Computed values

SnSi3CGe3 (Cm) by LDA -> computed band gap 0.2 eV
Pd$_4$Co$_2$Si$_3$ (Amm2) by LDA -> density of states within about 0.2 eV of the Fermi level 0.653 states/eV per atom, largest spin moment on one atom 0.000 μB
TiSi (Cmmm), -3.6% uniaxial strain along [001] by MACE-MPA-0 (machine-learned potential) -> volume 15 Å³/atom
aluminate sodalite Cd$_4$Al$_6$O$_{12}$S, -3% uniaxial strain along [111], other dimensions held by GGA-PBE -> mean distance to the nearest neighbour 1.870 Å, shortest distance from O to its first shell of neighbours 1.757 Å, longest distance from O to its first shell of neighbours 1.765 Å
MoSeTe, sheet by GGA-PBE -> ionization potential 5.0 eV
zinc-blende CdS, -1.5% biaxial strain in the (001) plane by GGA-PBE -> density 4.641 g/cm³, mean distance to the nearest neighbour 2.561 Å, shortest distance from Cd to its first shell of neighbours 2.561 Å, longest distance from Cd to its first shell of neighbours 2.561 Å, strain normal to the (001) plane 2.089 % [lab value: unstrained CdS (cubic, F-43m): density = 4.82 g/cm³]
MoPtS$_4$ (P$\bar{6}$m2) by PBE+D3(BJ) -> lattice constant a 3.247 Å, lattice constant c 11.75 Å, density 6.491 g/cm³, mean distance to the nearest neighbour 2.421 Å, shortest distance from S to its first shell of neighbours 2.419 Å, longest distance from S to its first shell of neighbours 2.423 Å
HgV$_3$O$_7$ (R$\bar{3}$) by PBE+U -> formation energy -2.1 eV/atom
Mg$_2$CdHg$_2$Se$_5$ (I$\bar{4}$m2), on the lattice of Mg2CdHg2S5 by LDA -> electron effective mass 0.08 m_e
Hf2SrBaO6 (P4/mmm, No. 123) by SCAN -> electron effective mass 0.48 m_e
GeBiSbTe4 (No. 12) by GGA-PBEsol -> formation energy 0.0 eV/atom
LiSbSe$_2$ (I4$_1$/amd), -0.75% biaxial strain in the (100) plane by PET-OMat-S+D3(BJ) (machine-learned potential) -> volume 22 Å³/atom
La$_2$Ag$_{17}$ (R$\bar{3}$m), on the lattice of La2Zn17 by optB88-vdW -> density of states within about 0.4 eV of the Fermi level 0.433 states/eV per atom
sylvite (KCl) by PBE+D3(BJ) (remark: without LO-TO splitting) -> highest zone-center phonon 147 cm-1 [lab value: highest zone-centre phonon = 145.4 cm⁻¹]
CSi$_2$ (C2/m) by vdW-DF -> computed band gap 0.0 eV
Si (C2/m), +1.2% uniaxial strain along [100] by GGA-PBEsol -> energy relative to the unstrained cell 1.050 meV/atom, uniaxial stress, positive in tension 1.389 GPa
Sr$_6$CN$_2$Te (P4/mmm) by GGA-PBEsol -> lattice constant a 5.010 Å, lattice constant c 10.09 Å, density 4.548 g/cm³, mean distance to the nearest neighbour 2.705 Å, shortest distance from Sr to its first shell of neighbours 2.508 Å, longest distance from Sr to its first shell of neighbours 2.536 Å
SnRuSr2O6 (No. 12) by GGA-PBE -> density of states within about 0.2 eV of the Fermi level 0.508 states/eV per atom, spin polarisation near the Fermi level -99.88 %, largest spin moment on one atom 1.394 μB
AlB2-type HfB$_2$ (P6/mmm) by GGA-PBEsol -> volume 10 Å³/atom [lab value: volume = 9.90 Å³/atom (diffraction)]
HfTi3C3N (R3m) by PET-OMat-S (machine-learned potential) -> bulk modulus 248 GPa
PtNiS$_2$ (Pmmm), +1.5% biaxial strain in the (001) plane by GGA-PBEsol -> volume 17 Å³/atom
In2Ga3AlP6 (Cm) by r²SCAN -> shortest distance from Al to its first shell of neighbours 2.392 Å, longest distance from Al to its first shell of neighbours 2.730 Å
Cr$_2$MnP$_3$ (P$\bar{3}$m1), on the lattice of Cr2MnAs3 by GGA-PBE -> magnetic moment 1.2 μB/atom
GaSc$_4$N$_5$ (R3m) by PET-OMat-S (machine-learned potential) -> shear modulus (Hill average) 48.53 GPa, Young's modulus (Hill average) 130.4 GPa, elastic constant C11 223.3 GPa, elastic constant C12 99.16 GPa, elastic constant C13 91.53 GPa, elastic constant C33 242.6 GPa
NaLiIn$_2$Te$_2$ (P$\bar{3}$m1) by LDA -> computed band gap 0.0 eV
MnFe4Co2 (Fmm2) by MACE-MPA-0 (machine-learned potential) -> volume 12 Å³/atom
LaAuO2 (R-3m), at 10 GPa by r²SCAN -> volume 18 Å³/atom
CaMnPb$_2$ (I4/mmm), on the lattice of SrMnPb2 by GGA-PBEsol -> magnetic moment 1.0 μB/atom
Al$_3$As$_2$Sb (C222$_1$) by SevenNet-l3i5 (machine-learned potential) -> bulk modulus 60 GPa
MoAl (Cmmm) by GGA-PBEsol -> volume 15 Å³/atom
CuCoSeTe, sheet, on the lattice of FeCoSeTe by PW91 -> density of states within about 0.2 eV of the Fermi level 0.853 states/eV per atom, spin polarisation near the Fermi level -43.26 %, largest spin moment on one atom 1.732 μB
rock-salt GeSe (Fm-3m) by MACE-MPA-0 (machine-learned potential) -> bulk modulus 62 GPa [lab value: GeSe (Pnma): bulk modulus = 37.9 GPa]